Computed values

Sn2CGe (space group Pm, no. 6) by PET-OMat-S (machine-learned potential) -> energy of formation 0.5 eV per atom
TaZrC2 (space group P2/m, no. 10) by LAK (remark: doubtful: it includes the strain energy of another functional's geometry) -> energy of formation -0.9 eV per atom
VZrHfN3 (space group P3m1, no. 156) by SevenNet-0 (machine-learned potential) -> energy of formation -1.5 eV per atom
CdBe4S5 (space group I-4m2, no. 119) by GGA-PBEsol -> energy of formation -1.0 eV per atom
BaSrF4 (space group R-3m) by r²SCAN (remark: doubtful: it includes the strain energy of another functional's geometry) -> energy of formation -4.2 eV per atom
Hg2ZnSSe2 (space group Cm) by GGA-PBE -> energy of formation -0.3 eV per atom
cubic ScN by GGA-PBEsol -> energy of formation -2.4 eV per atom [observed: formation enthalpy -297.9 kJ/mol, or -1.544 eV/atom (NaCl type, 298 K)]
PtPd (space group Imma, no. 74) by MACE-MPA-0 (machine-learned potential) -> energy of formation 0.0 eV per atom
NbHfC2 (space group P4/mmm, no. 123) by r²SCAN -> energy of formation -0.9 eV per atom
MnSO3F (space group P2_1/c, no. 14) by PBE+U -> energy of formation -2.0 eV per atom
InAuPdSn (space group P3m1) by r²SCAN (remark: doubtful: it includes the strain energy of another functional's geometry) -> energy of formation -0.4 eV per atom
V2N3 (space group P-3m1) by r²SCAN (remark: doubtful: it includes the strain energy of another functional's geometry) -> energy of formation -0.9 eV per atom
Ti2SrBaO6 (space group Pm, no. 6) by GGA-PBEsol -> energy of formation -3.3 eV per atom
NiSbO3 (space group P4mm, no. 99) by DFT-LDA (remark: doubtful: it includes the strain energy of another functional's geometry) -> energy of formation -1.2 eV per atom
In5P2As3 (space group Imm2) by PET-OMat-S (machine-learned potential) -> energy of formation -0.2 eV per atom
RuZrSr2O6 (space group C2/m, no. 12) by SevenNet-0 (machine-learned potential) -> energy of formation -2.5 eV per atom
Al2Ga3N2As3 (space group R3m, no. 160) by DFT-LDA -> energy of formation -0.4 eV per atom
ZnSnN2 (space group Pca21) by rev-vdW-DF2 (remark: doubtful: it includes the strain energy of another functional's geometry) -> energy of formation 0.1 eV per atom
Al2NiRh (space group P4/mmm, no. 123) by SevenNet-0 (machine-learned potential) -> energy of formation -0.9 eV per atom
Pb4Mg2S5Se (space group P3m1, no. 156) by MS2 (remark: doubtful: it includes the strain energy of another functional's geometry) -> energy of formation -0.7 eV per atom
HfWRu2 (space group Pmmm) by SevenNet-l3i5 (machine-learned potential) -> energy of formation -0.3 eV per atom
In2Cd3GeO8 (space group Cm, no. 8) by MACE-MPA-0 (machine-learned potential) -> energy of formation -1.4 eV per atom
Al2AsBi (space group P-4m2, no. 115) by r²SCAN -> energy of formation -0.3 eV per atom
Ag10Cu2Sn3Sb (space group Pm) by MACE-MPA-0 (machine-learned potential) -> energy of formation 0.0 eV per atom
Al2LuScS6 (space group P2_1/c, no. 14) by GGA-PBEsol -> energy of formation -1.4 eV per atom
MnP-type CrP (space group Pnma, no. 62) by MACE-MPA-0 (machine-learned potential) -> energy of formation -0.6 eV per atom [observed: formation enthalpy -124 kJ/mol (give or take 0.044, at 298 K, by chemical transport)]
WTiO5 (space group I4mm, no. 107) by GGA-PBE -> energy of formation -2.4 eV per atom
Nb2ZrHfN4 (space group P2/m, no. 10) by GGA-PBEsol -> energy of formation -1.6 eV per atom
HgZnSTe (space group R3m, no. 160) by MACE-MPA-0 (machine-learned potential) -> energy of formation -0.4 eV per atom
TiSi3O8 (space group C2, no. 5) by GGA-PBE -> energy of formation -2.8 eV per atom
Ga4TeSeS2 (space group Fmm2) by MACE-MPA-0 (machine-learned potential) -> energy of formation -0.4 eV per atom
SnZnO2 (space group P4/nmm, no. 129) by DFT-LDA -> energy of formation -1.4 eV per atom